DFT results

SnGeSi2O8 (space group Pm, No. 6), -0.75% biaxial strain in the (100) plane by r2SCAN -> computed minimum direct band gap 3.258 eV
TaReAl10 (space group P312) by SCAN -> density of states within about 0.4 eV of the Fermi energy 0.200 states/eV per atom
CoCu (space group Cmmm), at 10 GPa by LDA -> density of states within about 0.2 eV of the Fermi energy 1.085 states/eV per atom, Fermi-surface average of vF 2.996 10⁵ m/s, spin polarisation of the electronic states near the Fermi level -63.79 %, maximum local spin moment 1.427 Bohr magnetons
InBSb2 (space group R3m, No. 160) by LDA -> E_f 0.43 eV/atom
HfTiNi2Si4 (space group Pm, No. 6), -1% uniaxial strain along [100] by PBE -> cell volume per atom 14.4 Å³/atom
Bi2Te3 (dibismuth tritelluride) (space group R-3m, No. 166), -1% biaxial strain in the (0001) plane by PBE+D3(BJ) -> lattice constant a 4.334 angstrom, c 30.52 angstrom, mass per unit volume 8.033 g/cc, avg. NN distance rNN 3.091 angstrom, shortest Te–neighbor distance in the first coordination shell 3.057 angstrom, maximum distance from Te to its first-shell neighbors 3.227 angstrom [experiment: unstrained Bi2Te3 (rhombohedral tetradymite, R-3m): a = 4.384, c = 30.487 Å; unstrained Bi2Te3 (tetradymite, R-3m): density 7.73 g/cm³]
RhAl (rhodium aluminide) (space group Pm-3m, No. 221), on the lattice of CoAl by MACE-MPA-0 (machine-learned potential) -> compression modulus 376 GPa
Nd2CoO4 (space group Fmmm, No. 69) by PBEsol (remark: not the ground state) -> density of states within about 0.4 eV of the Fermi energy 1.763 states/eV per atom, maximum local spin moment 2.931 Bohr magnetons